Calculated properties

[DFT (r2SCAN)] IrMoSiGe [Pmm2]: density of states within about 0.4 eV of the Fermi energy = 0.506 states/eV per atom
[DFT-PBE] GePbCSn [P3m1]: unit-cell edge length a = 3.660 angstrom, length of lattice vector c = 16.24 angstrom, crystallographic density D_x = 7.234 g/cm³, average nearest-neighbor distance = 2.465 angstrom
[PET-OMat-S (machine-learned potential)] Mn2MoSi [Fm-3m]: bulk modulus = 264 GPa
[DFT-PBEsol] Pb4SSe3 [Pmmm]: average volume per atom = 28 Å^3/atom
[SevenNet-l3i5 (machine-learned potential)] double perovskite BiCuCs2Cl6: average volume per atom = 30 Å^3/atom
[PET-OMat-S (machine-learned potential)] ordered CuFeAs0.5Sb0.5 [P4mm]: lowest ω_opt(Γ) (< 0 if imaginary) = 85.80 cm-1
[DFT-PBEsol] insoluble anhydrite (CaSO4) (remark: doubtful): hole effective mass m_h* harmonically averaged over directions = 3.580 m_e
[PBE+D3(BJ)] ordered SnS1.5Se0.5 [Cm], under biaxial strain of +2.4% in the (100) plane (remark: doubtful): effective mass of electrons = 0.35 m_e
[DFT-PBE] WCoSr2S6 [Fm-3m]: average volume per atom = 21 Å^3/atom
[DFT (r2SCAN)] Mg2CoO3F [Pnma]: magnetic moment per atom = 0.0 μB/atom
[rSCAN] tetragonal GaMn3: density of states within about 0.2 eV of the Fermi energy = 0.552 states/eV per atom, average Fermi velocity = 3.515 10⁵ m/s, spin polarization near the Fermi level = -59.54 %, maximum spin magnetic moment on a single atom = 3.363 μB; vs measured: ordered moment 2 μB (powder, for Mn, neutron diffraction)
[DFT-PBEsol] ordered Hf0.5Zr0.25Ti0.25O2 [P-42m], [100] axis strained by +1.5%, remaining dimensions unchanged: average nearest-neighbor distance = 1.991 angstrom, minimum first-shell distance around Ti = 1.864 angstrom, longest center-to-vertex distance in the Ti coordination polyhedron = 1.864 angstrom